ScOF [Pca21]
functional: r²SCAN+rVV10
hole self-trapping energy: 0.76 eV
depth of the self-trapped hole's level: 2.10 eV
hole hopping barrier: 0.00 eV

(011)-oriented epsilon-ZnO2H2 surface
functional: r²SCAN+rVV10
surface energy: 0.7 J/m²

cubic La2PtIn intermetallic [Fm-3m], (331) surface plane
functional: GGA-PBE
remark: perhaps lowered by a distortion
surface energy: 0.5 J/m²

orthorhombic BiBO3 [Pna21]
functional: r²SCAN
magnetic moment: 0.0 μB per atom

KIrP [P4/nmm]
functional: r²SCAN+rVV10
magnetic moment: 0.0 μB per atom

(110)-oriented monoclinic SbO5As surface [C2/c]
functional: band alignment in G0W0 (on r²SCAN's bands)
ionisation energy by G0W0: 12.15 eV
electron affinity by G0W0 at the most stable face: 7.19 eV

hexagonal perovskite Ta4Ba5O15
functional: r²SCAN
computed least direct gap: 3.64 eV

tetragonal Ca2SrSi2O7 [I4/mmm]
functional: r²SCAN
hole self-trapping energy: 0.41 eV
depth of the self-trapped hole's level: 1.47 eV

Th2RhC2 [I4/mmm], (110) surface
functional: r²SCAN
surface energy: 1.1 J/m²

ThCr2Si2-type SrPd2Sb2 [I4/mmm], (103) surface
functional: r²SCAN+rVV10
surface energy: 0.7 J/m²

Pb3Ta4O13 [R3m]
functional: r²SCAN
volume: 15 Å³ per atom

tetragonal Ca5Pd2Pb intermetallic [I4/mcm]
functional: r²SCAN
volume: 28 Å³ per atom

cubic yttrium palladium boride (YPd3B) [Pm-3m], (100) surface plane
functional: r²SCAN+rVV10
surface energy: 1.5 J/m²

CdTe–ZnTe alloy (50% ZnTe) doped with Li to 10^20.6 cm⁻³, grown at 1000 °C, anion share 1 and a hydrogen partial pressure of 10^0 bar, with a post-growth anneal at 600 °C
functional: VASP (PBEsol)
log10 of the holes per cm³: 20.22
acceptor level: 0.0472 eV
log10 of the compensating charge per cm³: 19.64
log10 of the solubility per cm³: 21.27
supersaturation: -0.117 eV

orthorhombic platinum germanide (PtGe2) [Pnnm], (010) surface plane
functional: GGA-PBE
surface energy: 1.0 J/m²

dimer-reconstructed surface with NC–Si–NH–Si(NH)–F units at an applied strain of −1%
functional: GGA-PBE
strain and crowding energy: 1.08 eV per dimer
ionisation energy: 6.51 eV

YRu2Ge2 [I4/mmm]
functional: r²SCAN+rVV10
volume: 17 Å³ per atom
measured: volume = 17.56 Å³/atom (diffraction)

orthorhombic Ti2TaNb intermetallic [Immm], (112) surface plane
functional: r²SCAN+rVV10
work function: 4.5 eV

tetragonal TiCo2Ni intermetallic [P4/mmm]
functional: r²SCAN
formation energy: -0.3 eV per atom

rhombohedral ScHF [R-3m]
functional: vdW-DF-cx
exfoliation energy: 16.4 meV/Å²

Zn ZIF with Cl at position 2 and Br at 4 and 5
functional: our DFT code (PBE-D3)
refractive index: 1.546
static permittivity: 2.72
largest sphere that fits: 8.37 Å

BaSrZr2O6 [Fm-3m]
functional: diffusion Monte Carlo on cohesion (with LDA's fixed nodes)
cohesive energy by diffusion Monte Carlo: 6.73 eV per atom

surface with H2N–Si(NH)–Si–PH2 dimers
functional: Quantum ESPRESSO (PBE, equivalent core)
Si 2p shift of the right atom: 0.15 eV

hexagonal ThAl2 intermetallic [P6/mmm], (11-20) surface plane
functional: GGA-PBE
surface energy: 1.4 J/m²